Simulation summary

At the HSE06 level, CsPOS₂ (Pnna, orthorhombic) shows a calculated VBM–CBM gap of 4.7 eV.
At the r2SCAN+U level, Li5Ni2Fe5O12 (P2/m) shows an elastic shear modulus of 85 GPa and a Young's modulus of elasticity of 213 GPa.
According to r²SCAN, Ag₃Au₃In(123̄0) surface (P6₃/m, hexagonal) has a work function φ of 4.7 eV.
Experiment gives In2S3 (I41/amd) a bulk modulus of 57 GPa (powder, 300 K, synchrotron X-ray diffraction in a diamond anvil cell). At the r2SCAN+rVV10 level, In₂S₃ (Imm2, orthorhombic) shows a compression modulus of 30 GPa.
At the r²SCAN level, La₂CoSi (P2₁/m, monoclinic) shows an E_form of -0.4 eV/atom.
According to revTPSS, CaCu5-type YCu₅ has a calculated VBM–CBM gap of 0.0 eV.
Experiment gives SrSiN2 (P21/c) a volume of 13.81 Å³/atom (diffraction). According to r2SCAN+rVV10, SrSiN₂ (P2₁/c, monoclinic) has a V/N of 14 Å3/atom.
According to r²SCAN, Cr5GeB2 (I4/mcm) has a shear strain at maximum shear stress of 20 % and a theoretical shear strength of the (001) planes in the a direction of 19.6 GPa.